First-principles data

YRuSi (P4/nmm), Pd substituting for Ru, 1 in 8; rMS-RPBEl; density of states N(E) averaged over approximately EF ± 0.4 eV: 0.567 states/eV per atom
Ti1 W2 (Fd-3m, #227); DFT-r2SCAN; density of states N(E) averaged over approximately EF ± 0.4 eV: 0.467 states/eV per atom
rock-salt TiC (Fm-3m); MS0; density of states N(E) averaged over approximately EF ± 0.4 eV: 0.119 states/eV per atom
Hf1 Nb1 S8 Sn2 (Pm, #6); rVV10; density of states N(E) averaged over approximately EF ± 0.4 eV: 0.279 states/eV per atom; G_Hill: 21.76 GPa; VRH Young's modulus: 54.27 GPa; polycrystalline Poisson's ratio ν (Hill average): 0.247
Mg4Pt2AgPd5 (C2/m); SCAN+rVV10; density of states N(E) averaged over approximately EF ± 0.4 eV: 0.435 states/eV per atom
In1 Mg12 Sn3 (P4/mmm, #123), neutral magnesium monovacancy (V_Mg) (site 5 of 5), periodic cell with 32 atoms; DFT-r2SCAN (remark: doubtful); density of states N(E) averaged over approximately EF ± 0.4 eV: 0.335 states/eV per atom
Ni1 Ru1 W2 (P4/mmm, #123); DFT (LDA); density of states N(E) averaged over approximately EF ± 0.4 eV: 0.621 states/eV per atom
LiNiH3 (Pm-3m); DFT-r2SCAN; density of states N(E) averaged over approximately EF ± 0.4 eV: 0.158 states/eV per atom
Ni4 O8 Zn1 (R-3m, #166); DFT-r2SCAN (remark: not the ground state; doubtful: the average over energy may be far from the value at the Fermi level itself, and can even change the other way); density of states N(E) averaged over approximately EF ± 0.4 eV: 0.261 states/eV per atom; spin polarization around the Fermi energy: 10.60 %
Al1 Co2 Fe1 (Fm-3m, #225); DFT (LDA); density of states N(E) averaged over approximately EF ± 0.4 eV: 0.666 states/eV per atom; spin polarization around the Fermi energy: -32.63 %; max. atomic spin moment ms: 2.627 μB; vs lab value: CoFe0.5Al0.5 (Pm-3m): ordered moment 2.68 μB (film, 10 nm, for Fe, 300 K, XMCD sum rules)
Ta3V2CN4 (P-6m2), neutral C vacancy, 40-atom cell; DFT-PBEsol; density of states N(E) averaged over approximately EF ± 0.4 eV: 0.374 states/eV per atom
As1 Ca1 N1 Ni1 (P4/nmm, #129), barium-for-calcium substitution (Ba_Ca), 1 out of 8; DFT-HSE06; density of states N(E) averaged over approximately EF ± 0.4 eV: 0.302 states/eV per atom
Bi1 In2 Ni6 Sb1 (P-6m2, #187); DFT (LDA); density of states N(E) averaged over approximately EF ± 0.4 eV: 0.634 states/eV per atom
Cu3BiSe4 (Pmn21), Cd substituting for Cu (site 1 of 2), 1 in 12; r2SCAN+rVV10; density of states N(E) averaged over approximately EF ± 0.4 eV: 0.587 states/eV per atom
Ni3 Pd1 Sn4 Sr2 (P-4m2, #115); AM05; density of states N(E) averaged over approximately EF ± 0.4 eV: 0.622 states/eV per atom
Pt3 Sr2 Zn6 (P-62m, #189); DFT-HSE06; density of states N(E) averaged over approximately EF ± 0.4 eV: 0.316 states/eV per atom
Zr2Si (I4/mcm), Cr substituting for Si, 1 in 8; DFT-r2SCAN; density of states N(E) averaged over approximately EF ± 0.4 eV: 0.770 states/eV per atom
C3 Nb1 Ta5 (P3m1, #156), molybdenum-for-tantalum substitution (Mo_Ta) (site 4 of 5), 1 out of 20; HISS; density of states N(E) averaged over approximately EF ± 0.4 eV: 0.224 states/eV per atom
Co8 Nb1 Ti3 (Cm, #8); SOGGA11; density of states N(E) averaged over approximately EF ± 0.4 eV: 1.464 states/eV per atom
Au2 Ca1 Mg2 (I4/mmm, #139); r2SCAN-L; density of states N(E) averaged over approximately EF ± 0.4 eV: 0.440 states/eV per atom
D019 Ti3In (P63/mmc), Sn substituting for Ti, 1 in 18; DFT-r2SCAN; density of states N(E) averaged over approximately EF ± 0.4 eV: 1.098 states/eV per atom
La4 Ni2 Pd1 Pt1 (Pmm2, #25); HISS; density of states N(E) averaged over approximately EF ± 0.4 eV: 0.613 states/eV per atom; La4PtPd3–La4PtNi3 mixing energy (Pmm2 endmembers as reference): 8.719 meV per atom
Al1 In3 Pd4 (P4/mmm, #123), neutral palladium antisite on the indium site (Pd_In) (next to 1 Al, 5 In and 8 Pd), periodic cell with 32 atoms; N12; density of states N(E) averaged over approximately EF ± 0.4 eV: 0.362 states/eV per atom
Al1 Ga8 Ni6 (R-3, #148), germanium-for-gallium substitution (Ge_Ga) (6-fold site), 1 out of 16; DFT-PBEsol; density of states N(E) averaged over approximately EF ± 0.4 eV: 0.277 states/eV per atom